Simulation summary

Q: What does r2SCAN meta-GGA give for BaZnGa2Mg [I-4m2]?
A: The resistivity from phonons at 300 K (in the basal plane) is 24.61 μΩ cm, the resistivity from phonons at 300 K (along c) is 17.00 μΩ cm, the electron-phonon coupling constant λ is 0.433 and the electrons' mean free path at 300 K is 7.878 nm.

Q: What does DFT (PBEsol) give for ReB3 [R-3m]?
A: The resistivity from phonons at 300 K (in the basal plane) is 60.84 μΩ cm, the resistivity from phonons at 300 K (along c) is 33.61 μΩ cm, the electron-phonon coupling constant λ is 0.988 and the electrons' mean free path at 300 K is 2.749 nm.

Q: What does r2SCAN meta-GGA give for Ba₂InO₄ [I4/mmm] (remark: doubtful)?
A: The resistivity from phonons at 300 K (in the basal plane) is 63.80 μΩ cm, the resistivity from phonons at 300 K (along c) is 215.9 μΩ cm, the electron-phonon coupling constant λ is 0.268 and the electrons' mean free path at 300 K is 3.438 nm.

Q: What does DFT (PBEsol) give for CaAg₃Si [I4mm]?
A: The resistivity from phonons at 300 K (in the basal plane) is 19.13 μΩ cm, the resistivity from phonons at 300 K (along c) is 14.51 μΩ cm, the electron-phonon coupling constant λ is 0.437 and the electrons' mean free path at 300 K is 7.499 nm.

Q: What does DFT (PBEsol) give for Ta3In [P4/mmm] (+2.4% uniaxial strain along [001], other dimensions held)?
A: The resistivity from phonons at 300 K (in the basal plane) is 22.26 μΩ cm, the resistivity from phonons at 300 K (along c) is 58.10 μΩ cm, the electron-phonon coupling constant λ is 0.325 and the electrons' mean free path at 300 K is 6.440 nm.

Q: What does r2SCAN meta-GGA give for Ru₄Zn₂SnGe [P4/mmm]?
A: The resistivity from phonons at 300 K (in the basal plane) is 15.83 μΩ cm, the resistivity from phonons at 300 K (along c) is 18.14 μΩ cm, the electron-phonon coupling constant λ is 0.452 and the electrons' mean free path at 300 K is 4.587 nm.

Q: What does r2SCAN meta-GGA give for Sc₂HfPd [P4/mmm]?
A: The resistivity from phonons at 300 K (in the basal plane) is 47.08 μΩ cm, the resistivity from phonons at 300 K (along c) is 127.4 μΩ cm, the electron-phonon coupling constant λ is 1.285 and the electrons' mean free path at 300 K is 2.536 nm.

Task: estimate the r2SCAN meta-GGA result for Zr4AsC2S [P-6m2] (on the lattice of Zr4AsN2S).
Answer: resistivity from phonons at 300 K (in the basal plane) 22.29 μΩ cm, resistivity from phonons at 300 K (along c) 84.59 μΩ cm, electron-phonon coupling constant λ 0.370 and electrons' mean free path at 300 K 6.198 nm

Q: What does r2SCAN meta-GGA give for Y₃AuNiCuAl₃ [P-6]?
A: The resistivity from phonons at 300 K (in the basal plane) is 39.54 μΩ cm, the resistivity from phonons at 300 K (along c) is 27.09 μΩ cm, the electron-phonon coupling constant λ is 0.424 and the electrons' mean free path at 300 K is 4.783 nm.

Q: What does r2SCAN meta-GGA give for V₃WSi₂C₂ [P3m1]?
A: The resistivity from phonons at 300 K (in the basal plane) is 39.28 μΩ cm, the electron-phonon coupling constant λ is 0.690 and the electrons' mean free path at 300 K is 3.441 nm.

Q: What does r2SCAN meta-GGA give for CuNiIn₃ [P3m1] (same cell size and shape as PdNiIn₃)?
A: The resistivity from phonons at 300 K (in the basal plane) is 7.149 μΩ cm, the resistivity from phonons at 300 K (along c) is 11.31 μΩ cm, the electron-phonon coupling constant λ is 0.205 and the electrons' mean free path at 300 K is 20.79 nm.

Q: What does r2SCAN meta-GGA give for ZrPdTe₄ [P-3m1] (remark: doubtful)?
A: The resistivity from phonons at 300 K (in the basal plane) is 64.49 μΩ cm, the resistivity from phonons at 300 K (along c) is 67.04 μΩ cm, the electron-phonon coupling constant λ is 0.211 and the electrons' mean free path at 300 K is 11.05 nm.

Q: What does DFT (PBEsol) give for Y₂ScAg [P4mm] (same cell size and shape as Y₂ScZn)?
A: The resistivity from phonons at 300 K (in the basal plane) is 57.13 μΩ cm, the resistivity from phonons at 300 K (along c) is 124.1 μΩ cm, the electron-phonon coupling constant λ is 0.680 and the electrons' mean free path at 300 K is 1.968 nm.

Task: estimate the r2SCAN meta-GGA result for LaCdGa₂Al [I-4m2].
Answer: resistivity from phonons at 300 K (in the basal plane) 39.91 μΩ cm, resistivity from phonons at 300 K (along c) 34.21 μΩ cm, electron-phonon coupling constant λ 0.424 and electrons' mean free path at 300 K 6.530 nm

Task: estimate the r2SCAN meta-GGA result for Ta₂MoW₅ [P-4m2].
Answer: resistivity from phonons at 300 K (in the basal plane) 5.250 μΩ cm, resistivity from phonons at 300 K (along c) 5.037 μΩ cm, electron-phonon coupling constant λ 0.209 and electrons' mean free path at 300 K 20.75 nm

Q: What does DFT (PBEsol) give for La₂Cu₂I [P-6m2]?
A: The resistivity from phonons at 300 K (in the basal plane) is 62.45 μΩ cm, the resistivity from phonons at 300 K (along c) is 264.8 μΩ cm, the electron-phonon coupling constant λ is 0.568 and the electrons' mean free path at 300 K is 2.744 nm.

Q: What does r2SCAN meta-GGA give for Ir₃InAl₂ [P4/mmm] (same cell size and shape as Ni₃InAl₂)?
A: The resistivity from phonons at 300 K (in the basal plane) is 3.921 μΩ cm, the resistivity from phonons at 300 K (along c) is 5.666 μΩ cm, the electron-phonon coupling constant λ is 0.280 and the electrons' mean free path at 300 K is 79.27 nm.

Q: What does r2SCAN meta-GGA give for platinum (Pt) (+1% uniaxial deformation along [111])?
A: The resistivity from phonons at 300 K (in the basal plane) is 9.955 μΩ cm, the resistivity from phonons at 300 K (along c) is 10.73 μΩ cm, the electron-phonon coupling constant λ is 0.688 and the electrons' mean free path at 300 K is 5.081 nm.
In the lab, unstrained Pt (Fm-3m) shows a resistivity of 10.7 μΩ cm (printed as conductivity) and an electron–phonon coupling constant of 0.6 (empirical, from tunnelling, Tc and specific heat). In the lab, unstrained Pt (fcc, Fm-3m) shows a resistivity of 11 μΩ cm.

Task: estimate the r2SCAN meta-GGA result for SrTiPt [P4/nmm].
Answer: resistivity from phonons at 300 K (in the basal plane) 24.00 μΩ cm, resistivity from phonons at 300 K (along c) 207.2 μΩ cm, electron-phonon coupling constant λ 0.325 and electrons' mean free path at 300 K 5.418 nm

Task: estimate the r2SCAN meta-GGA result for PdCuZnAl [P4mm].
Answer: resistivity from phonons at 300 K (in the basal plane) 6.213 μΩ cm, resistivity from phonons at 300 K (along c) 7.076 μΩ cm, electron-phonon coupling constant λ 0.344 and electrons' mean free path at 300 K 14.66 nm

Q: What does r2SCAN meta-GGA give for Hf₂SiAs₃ [P-4m2]?
A: The resistivity from phonons at 300 K (in the basal plane) is 23.55 μΩ cm, the resistivity from phonons at 300 K (along c) is 135.1 μΩ cm, the electron-phonon coupling constant λ is 0.452 and the electrons' mean free path at 300 K is 7.303 nm.

Task: estimate the DFT (PBEsol) result for Ti₂Al [P6₃/mmc].
Answer: resistivity from phonons at 300 K (in the basal plane) 63.39 μΩ cm, resistivity from phonons at 300 K (along c) 41.76 μΩ cm, electron-phonon coupling constant λ 0.498 and electrons' mean free path at 300 K 2.407 nm

Task: estimate the r2SCAN meta-GGA result for PtPd2Au [P4/mmm].
Answer: resistivity from phonons at 300 K (in the basal plane) 7.190 μΩ cm, resistivity from phonons at 300 K (along c) 7.529 μΩ cm, electron-phonon coupling constant λ 0.321 and electrons' mean free path at 300 K 13.19 nm

Task: estimate the DFT (PBEsol) result for cubic rhenium(VI) oxide (+1.5% uniaxial deformation along [111]).
Answer: resistivity from phonons at 300 K (in the basal plane) 5.364 μΩ cm, resistivity from phonons at 300 K (along c) 5.118 μΩ cm, electron-phonon coupling constant λ 0.203 and electrons' mean free path at 300 K 25.93 nm
In experiments on unstrained ReO3 (Pm-3m), the resistivity is 6.95 μΩ cm (300 K) and the resistivity is 9.2 μΩ cm (295 K).